Computed values

Pt$_4$Ta (space group #87) | r2SCAN+SOC (remark: doubtful: it includes the strain energy of another functional's geometry) | E$_f$: -0.58 eV/atom
CoCuIn$_8$Pd$_2$ (space group #139) | PBEsol | E$_f$: -0.20 eV/atom
Cu$_2$GeSe$_3$ (space group #36) | r2SCAN+SOC (remark: doubtful: it includes the strain energy of another functional's geometry) | E$_f$: -0.28 eV/atom; vs lab value: Cu2GeSe3 (Cc): formation enthalpy = -173.9 kJ/mol, or -0.3004 eV/atom (powder, 298 K, EMF with a solid Cu+ electrolyte)
Au$_4$Bi$_3$Sn$_2$ (space group #12) | HSE06 (remark: doubtful: it includes the strain energy of another functional's geometry) | E$_f$: 0.00 eV/atom